Calculated properties

KLi2As in Pmmn; HSE06; theoretical VBM–CBM gap: 1.36 eV
SbAs3O4F4 in P1; rVV10; theoretical VBM–CBM gap: 3.38 eV
orthorhombic CuGeO3, (001) in-plane biaxial strain of -1%; MACE-MPA-0+D3(BJ) (machine-learned potential) (remark: not the ground state); volume per atom: 11.9 Å3/atom; vs measured: unstrained CuGeO3 (Pmma): volume = 11.98 Å³/atom (diffraction)
LaFeF6 in Fm-3m, +1.6% biaxial strain in the (110) plane, other dimensions held; HSE06; largest local magnetic moment (spin contribution): 4.304 μB; E_strain: 5.392 meV/atom; average in-plane stress (tensile positive): 2.682 GPa
Zr4Mo4Al3Ga in No. 38, (001) in-plane biaxial strain of +2.4%; LDA; electronic density of states near the Fermi level (within about 0.4 eV): 0.579 states/eV per atom
HfNH in No. 216; PBEsol; theoretical minimum direct band gap: 2.140 eV
SrAg2Y in No. 225; PET-OMat-S (machine-learned potential); isotropic shear modulus μ (Hill approximation): 15.31 GPa; Young's modulus (Voigt–Reuss–Hill average): 41.11 GPa; stiffness matrix element C11: 63.86 GPa; stiffness matrix element C12: 33.35 GPa; stiffness matrix element C44: 15.35 GPa; Hill-averaged Poisson ratio: 0.343
RbK2P in No. 225; AFQMC; E_coh: 1.782 eV atom⁻¹